Computed values

Task: estimate the SevenNet-0 (machine-learned potential) result for CdMgO4Zn2 [#6].
Answer: average volume per atom 13.4 Å3/atom

Q: What does rev-vdW-DF2 give for BiCuH4 [#65]?
A: The average volume per atom is 11.3 Å3/atom.

Q: What does GFN1-xTB (tight binding) give for Bi2SnTe4 [#119]?
A: The average volume per atom is 30.3 Å3/atom.

Q: What does PET-OMat-S (machine-learned potential) give for InN8ScY6 [#166]?
A: The average volume per atom is 14.1 Å3/atom.

Task: estimate the GGA-PBE result for Y2GeSiO7 [Cm] (-1.5% biaxial strain in the (010) plane).
Answer: average volume per atom 13.7 Å3/atom

Q: What does GGA-PBEsol give for As2Co2Sr [#139]?
A: The average volume per atom is 17.8 Å3/atom.

Q: What does PET-MAD-S 1.6 (machine-learned potential) give for CHfMoSi [#160]?
A: The average volume per atom is 14.1 Å3/atom.

Q: What does PET-OMat-S (machine-learned potential) give for Ag3Ba2O7Sc [#47] (at 8 GPa)?
A: The average volume per atom is 14.4 Å3/atom.

Task: estimate the spline MEAM (force field) result for Si [#12].
Answer: average volume per atom 20.3 Å3/atom
When Si (Fd-3m) is measured, the volume is 20.02 Å³/atom (300 K, diffraction).

Q: What does PET-OMAD-S (machine-learned potential) give for InGaN2 [P3m1]?
A: The average volume per atom is 13.4 Å3/atom.

Q: What does PET-OMat-S (machine-learned potential) give for Ni3Fe [R-3m]?
A: The average volume per atom is 11.0 Å3/atom.
In the lab, Ni3Fe (Pm-3m) shows a volume of 11.14 Å³/atom (diffraction).

Q: What does PBE+D3(BJ) give for CrMoO5S [#6] (-0.5% biaxial strain in the (001) plane)?
A: The average volume per atom is 17.0 Å3/atom.